r2SCAN meta-GGA run on Ir, biaxial ε_∥ = -0.8%, (111) plane finished: density of states within about 0.2 eV of the Fermi energy = 0.872 states/eV per atom, mean Fermi velocity ⟨v_F⟩ = 8.193 10⁵ m/s, orientationally averaged unscreened plasma frequency = 10.93 eV, intraband plasma energy for polarisation parallel to the basal plane = 10.93 eV, Drude ħω_p (c-axis component) = 10.94 eV, orientationally averaged ρλ figure of merit = 3.705 10⁻¹⁶ Ω m²; vs observed: Ir (Fm-3m): product of resistivity and mean free path 3.8 10⁻¹⁶ Ω m² (film, 295 K, by Fuchs' model, Fuchs-Sondheimer fit of resistivity against thickness)
PET-MAD-S 1.6 (machine-learned potential) run on TiHfCN [I41md] finished: ΔH_f = -1.56 eV atom⁻¹
DFT (PBEsol) run on ordered Hf0.5Zr0.5B2 [Pmma], 2:2 superlattice finished: incompressibility = 256 GPa
r2SCAN+D3(BJ)-ATM run on AgSrO2 [P4/mmm] finished: density of states within about 0.2 eV of the Fermi energy = 0.152 states/eV per atom, mean Fermi velocity ⟨v_F⟩ = 8.442 10⁵ m/s, orientationally averaged unscreened plasma frequency = 4.554 eV, intraband plasma energy for polarisation parallel to the basal plane = 5.555 eV, Drude ħω_p (c-axis component) = 0.713 eV, orientationally averaged ρλ figure of merit = 21.34 10⁻¹⁶ Ω m²
AM05 run on CsKAuBi [Ama2] finished: ΔH_f = -0.37 eV atom⁻¹
rVV10 run on BiSeBr [P63mc], +1.5% biaxial strain in the (0001) plane finished: wavenumber of the lowest-lying optical phonon at the Brillouin zone centre (negative if imaginary) = 21.20 cm^-1
QSGW run on Zn2CdS2Te [P3m1] finished: theoretical smallest valence-to-conduction band gap at the same k-point = 1.827 eV
DFT (PBEsol) run on Al2IrRh [Fm-3m] finished: average volume per atom = 13.3 Å³ per atom